With r2SCAN+D3(BJ)-ATM+SOC, we obtain for ordered In$_{0.6}$Ga$_{0.4}$P$_{0.4}$As$_{0.6}$ (space group R3m) an average volume per atom of 24.8 A^3/atom.
Calculations on Au$_{2}$PtLa (space group I4/mmm) with PET-OMat-S (machine-learned potential) yield an average volume per atom of 21.1 A^3/atom.
Calculations on CaMg2Pt2 (space group I4/mmm) with r²SCAN yield an average volume per atom of 20.5 A^3/atom.
Calculations on Rh$_{4}$ScMg (space group F-43m) with PET-OMAD-S (machine-learned potential) yield an average volume per atom of 15.7 A^3/atom.
Calculations on CuBS2 (space group I-42d) with GGA-PBEsol yield an average volume per atom of 13.8 A^3/atom.
Calculations on GeSiC (space group P3m1) (at 6 GPa) with r²SCAN yield an average volume per atom of 13.4 A^3/atom.
With PET-MAD-S 1.6+D3(BJ) (machine-learned potential), we obtain for Cu$_{2}$AgFrTeSe (space group C2/m) (2/2 superlattice) (remark: doubtful: it relaxed to a cell whose proportions differ from the given one's by over 8%) an average volume per atom of 32.8 A^3/atom.
With r²SCAN, we obtain for V2MoO8 (space group Cmm2) an average volume per atom of 13.1 A^3/atom. In the lab, it shows a volume of 13.18 Å³/atom (diffraction).
Calculations on CuAgN$_{2}$ (space group C2/m) with GGA-PBEsol yield an average volume per atom of 11.1 A^3/atom.
With GGA-PBEsol, we obtain for Ti2InSb3 (space group P-4m2) an average volume per atom of 21.2 A^3/atom.
With r²SCAN, we obtain for MoBaSbO$_{6}$ (space group P312) an average volume per atom of 15.6 A^3/atom.
Calculations on Tl3AsSe3 (space group R3m) with OFR2 yield an average volume per atom of 28.5 A^3/atom. Experimentally, it has a volume of 28.50 Å³/atom (diffraction).
Calculations on Sn$_{3}$AgLa$_{2}$ (space group Cm) with GGA-PBEsol yield an average volume per atom of 26.5 A^3/atom.
Calculations on AlHf$_{2}$Si$_{2}$ (space group Immm) (+0.8% equibiaxial strain in (010)) with r²SCAN yield an average volume per atom of 16.7 A^3/atom.
Calculations on ZnW$_{2}$Se$_{4}$ (space group Fd-3m) with MS-B86bl yield an average volume per atom of 20.9 A^3/atom.
Calculations on Ti5C2N3 (space group P-6m2) with OFR2 yield an average volume per atom of 10.1 A^3/atom.
With PET-OMAD-S (machine-learned potential), we obtain for ordered MgSi$_{0.5}$Ge$_{0.5}$Se$_{3}$ (space group R3) an average volume per atom of 21.5 A^3/atom.
Calculations on ordered Mg$_{0.8}$Zn$_{0.2}$S$_{0.4}$Se$_{0.6}$ (space group Imm2) (+0.75% equibiaxial strain in (001)) with r2SCAN+D4 yield an average volume per atom of 23.9 A^3/atom.
Calculations on Pb$_{3}$SiGe$_{8}$ (space group P1) with PET-OMat-S (machine-learned potential) yield an average volume per atom of 28.0 A^3/atom.
Calculations on Sn$_{3}$CdPb$_{2}$Te$_{6}$ (space group C2/m) with HSE yield an average volume per atom of 32.4 A^3/atom.
Calculations on pyrochlore cadmium pyrotantalate with GGA-PBEsol yield an average volume per atom of 12.7 A^3/atom. Experiment gives Cd2Ta2O7 (Fd-3m) a volume of 12.71 Å³/atom (diffraction).
With GGA-PBEsol, we obtain for LaAu2ZnSi2 (space group P-3m1) an average volume per atom of 18.6 A^3/atom.
With r²SCAN, we obtain for NiSi (nickel monosilicide) (space group P4/nmm) an average volume per atom of 11.4 A^3/atom. As measured, NiSi (Pnma) has a volume of 12.10 Å³/atom (diffraction).
With r²SCAN, we obtain for ordered Mg$_{0.8}$Zn$_{0.2}$Se (space group R3m) (ε_[1-100] = +1.5%, uniaxial) an average volume per atom of 25.7 A^3/atom.
With MACE-MPA-0 (machine-learned potential), we obtain for TaV$_{2}$C$_{2}$ (space group C2/c) an average volume per atom of 11.1 A^3/atom.
With r²SCAN, we obtain for BaSr2NiS4 (space group C2/c) (remark: not the ground state) an average volume per atom of 26.2 A^3/atom.
With AM05, we obtain for CaBa$_{2}$Na$_{3}$P$_{2}$Sb (space group Amm2) an average volume per atom of 28.2 A^3/atom.
With GGA-PBEsol, we obtain for Au$_{4}$MnTi (space group C2/m) an average volume per atom of 16.3 A^3/atom.
Calculations on K2ZnGeCl6 (space group R3) with r²SCAN (remark: doubtful: two programs disagree under PBEsol) yield an average volume per atom of 31.8 A^3/atom.
With PET-MAD-S 1.6 (machine-learned potential), we obtain for Al$_{6}$Ga$_{3}$ZrHf$_{2}$ (space group Fmmm) (+1.6% equibiaxial strain in (001)) an average volume per atom of 17.7 A^3/atom.
With PET-MAD-S 1.6 (machine-learned potential), we obtain for TaSbAs (space group P1) an average volume per atom of 20.4 A^3/atom.
With DFT-LDA, we obtain for ordered Sc$_{0.25}$In$_{0.5}$Al$_{0.25}$N (space group P2/m) an average volume per atom of 10.9 A^3/atom.